DFT results

Cd₅HgS₂Se₄ in P3m1, biaxial ε_∥ = +0.8%, (0001) plane | HSE06@PBE | calculated band gap 1.05 eV
B4SbP3 in P-43m, +3% biaxial strain in the (110) plane, other dimensions held | GFN1-xTB (tight binding) | mean electron mass 0.13 electron masses
NaLaZr₂O₆ in Cm | DFT (PBEsol) (remark: doubtful: it includes the strain energy of another functional's geometry) | energy relative to the Amm2 structure 0.14 meV/atom
Ge₂MoCrTe₆, 2D sheet, uniaxial strain ε_yy = +1%, y in-plane and ⊥ shortest lattice vector | hybrid DFT (HSE06) | largest spin moment on one atom 3.381 μB
GeSi₇C₈ in R3m, -1% strain applied along the [0001] axis | DFT (PBE) | lattice constant a 3.118 Å | lattice constant c 60.53 Å | density 3.571 g/cm³ | mean distance to the nearest neighbour 1.889 Å | shortest distance from Ge to its first shell of neighbours 1.931 Å | longest distance from Ge to its first shell of neighbours 1.988 Å
HgZnSeTe in P3m1 | PBE0 | calculated band gap 0.96 eV
W2Rh3Co3 in Amm2 | DFT (LDA) | density of states within about 0.2 eV of the Fermi level 0.881 states/eV per atom | largest spin moment on one atom 0.009 μB
MnFe₃ in P4/mmm | DFT (PBEsol) | lattice constant a 2.766 Å | lattice constant c 5.622 Å | density 8.586 g/cm³ | mean distance to the nearest neighbour 2.406 Å | shortest distance from Mn to its first shell of neighbours 2.403 Å | longest distance from Mn to its first shell of neighbours 2.403 Å
lanthanum lutetium oxide (LaLuO₃) in P3m1, biaxial ε_∥ = +2.4%, (0001) plane | DFT (PBE) | lowest optical phonon at the zone centre (negative if imaginary) 92.19 cm⁻¹
Sr in Im-3m | DFT (r2SCAN) | elastic constant C44 9.78 GPa | Poisson's ratio (Hill average) 0.347 [experimental value: Sr (α (A1), Fm-3m): Poisson's ratio = 0.28 (298 K)]
Ge₂TeSe in P4/mmm | rev-vdW-DF2 | lowest optical phonon at the zone centre (negative if imaginary) -112.2 cm⁻¹
Zn3In2O6 in P3m1 | PBE+D3(BJ) | energy of formation -1.45 eV per atom
TiNbAl6 in Cmmm | DFT (r2SCAN) | density of states within about 0.2 eV of the Fermi level 0.291 states/eV per atom
rhombohedral tetraaluminium tricarbide in R3̄m, biaxial ε_∥ = +1.5%, (112̄0) plane | DFT (PBE) | volume 11.8 Å³ per atom [experimental value: unstrained Al4C3 (R-3m): volume = 11.42 Å³/atom (diffraction)]
TaNbN₂ in P2/m, under 6 GPa | DFT (LDA) | lattice constant a 5.320 Å | lattice constant b 3.066 Å | lattice constant c 7.503 Å | density 12.29 g/cm³ | mean distance to the nearest neighbour 2.142 Å | shortest distance from Nb to its first shell of neighbours 2.169 Å
BaCaTi₂O₆ in P4/mmm, biaxial ε_∥ = -2.4%, (110) plane | DFT (PBE) | volume 11.9 Å³ per atom
2H-copper indium oxide in P6₃/mmc | DFT (PBEsol) | lowest optical phonon at the zone centre (negative if imaginary) 36.91 cm⁻¹
Re3Fe3Pt2 in Amm2, -3% uniaxial strain along [001] | DFT (PBEsol) | density of states within about 0.2 eV of the Fermi level 0.777 states/eV per atom | spin polarisation near the Fermi level 42.84 % | largest spin moment on one atom 1.812 μB | energy relative to the unstrained cell 15.69 meV/atom | uniaxial stress, positive in tension -12.77 GPa
NiCu in Pmma | RPBE (remark: doubtful) | density of states within about 0.4 eV of the Fermi level 1.200 states/eV per atom
MnFe2Co4Ni5 in Pmmm, +1.2% uniaxial strain along [001] | DFT (LDA) | density of states within about 0.4 eV of the Fermi level 1.214 states/eV per atom | spin polarisation near the Fermi level -8.18 % | largest spin moment on one atom 2.585 μB
TiPt₇Si₅Ge₃ in Pm, +1.5% strain applied along the [100] axis | DFT (PBEsol) | lattice constant a 6.139 Å | lattice constant b 3.614 Å | lattice constant c 11.17 Å | density 11.87 g/cm³ | mean distance to the nearest neighbour 2.461 Å | shortest distance from Pt to its first shell of neighbours 2.384 Å
CdZn3Se4 in Amm2 | Stillinger-Weber (force field) | volume 23.9 Å³ per atom
Sr₃ZrHf₂O₉ in P4/mmm | hybrid DFT (HSE06) | calculated band gap 5.08 eV
C54 titanium digermanide in Fddd, -0.75% strain applied along the [010] axis | MACE-MPA-0 (machine-learned potential) | volume 16.0 Å³ per atom [experimental value: unstrained TiGe2 (Fddd): volume = 15.97 Å³/atom (diffraction)]